crystal; symmetry; case; functional; remark; highest zone-center phonon [cm-1]; experiment
cubic CoCaLiH6; F-43m; +1% biaxial strain in the (110) plane; r²SCAN; without LO-TO splitting; 1900; -
monoclinic P2Se; P21/m; -0.75% biaxial strain in the (001) plane; r2SCAN+D3(BJ); without LO-TO splitting; 467; -
trigonal Na3ClF2; P-3m1; -; LDA; without LO-TO splitting; 335; -
Au3In; P4/mmm; -; PBEsol; without LO-TO splitting; 160; -
rhombohedral W4Ta; R-3m; -; EAM (force field); without LO-TO splitting; 204; -
tetragonal AlGa2CdLa; I-4m2; -; HSE06; without LO-TO splitting; 244; -
MgZnHgO3; P2/m; +2% uniaxial strain along [001], other dimensions held; r²SCAN; without LO-TO splitting; 661; -
rhombohedral Cu4PdY; R3m; on the lattice of YPdAu4; HSE06; without LO-TO splitting; 172; -
trigonal Zn2Cd2SSe3; P3m1; -; Stillinger-Weber (force field); without LO-TO splitting; 421; -
rhombohedral Al3PtTa2; R-3m; -; r²SCAN; without LO-TO splitting; 552; -
NiP; Cmcm; on the lattice of MoP; PBEsol; without LO-TO splitting; 213; -
L10 IrV; P4/mmm; -; PBEsol+D3(BJ)-ATM; without LO-TO splitting; 260; -
cubic IrHfLiGe; F-43m; -; LDA; without LO-TO splitting; 399; -
TiFe3Al2; P4/mmm; -; EAM (force field); without LO-TO splitting; 268; -
rhombohedral Sc4Ba3O9; R3; on the lattice of Ba3Lu4O9; r²SCAN; without LO-TO splitting; 617; -
tetragonal AuLaO; P4/nmm; -; r²SCAN; without LO-TO splitting; 438; -
cubic PtVNb6; Pm-3; -; PBEsol; without LO-TO splitting; 274; -
rhombohedral CuMgBa2; R3m; -; PBEsol; without LO-TO splitting; 226; -
PtGaAgZn; P4mm; -; PET-MAD-S 1.6 (machine-learned potential); without LO-TO splitting; 187; -
Al3BP3N; Pmm2; -; PET-OMat-S (machine-learned potential); without LO-TO splitting; 697; -
InAl2N3; P3m1; +2% uniaxial strain along [0001]; PBEsol; without LO-TO splitting; 756; -
tetragonal NiCu5Pt2; I4/mmm; -1% biaxial strain in the (100) plane; r²SCAN; without LO-TO splitting; 266; -
trigonal TiSi5C6; P3m1; -; GFN1-xTB (tight binding); without LO-TO splitting; 793; -
orthorhombic Rh5Nb; Cmmm; -; r²SCAN; without LO-TO splitting; 251; -
rhombohedral Al2In3AsSb4; R3m; -0.5% biaxial strain in the (0001) plane; BEEF-vdW; without LO-TO splitting; 334; -
monoclinic strontium titanate; P21/m; -; PBEsol; without LO-TO splitting; 833; SrTiO3 (cubic perovskite, Pm-3m): highest zone-centre phonon = 546 cm⁻¹ (earlier experimental reports)
Sn3Ge8Si; P3m1; -; r²SCAN; without LO-TO splitting; 371; -
RbPCl3F; P1; on the lattice of RbAsCl3F; HSE06; without LO-TO splitting; 816; -
orthorhombic HgCu2GeSe2Te2; Fmm2; -; HSE06; without LO-TO splitting; 257; -
rhombohedral BiMg2S; R-3m; -; AM05; without LO-TO splitting; 303; -
In2Al5P7; I-4m2; -; PBEsol; without LO-TO splitting; 456; -
rhombohedral ScGdO2; R-3m; -; MACE-MPA-0 (machine-learned potential); without LO-TO splitting; 547; -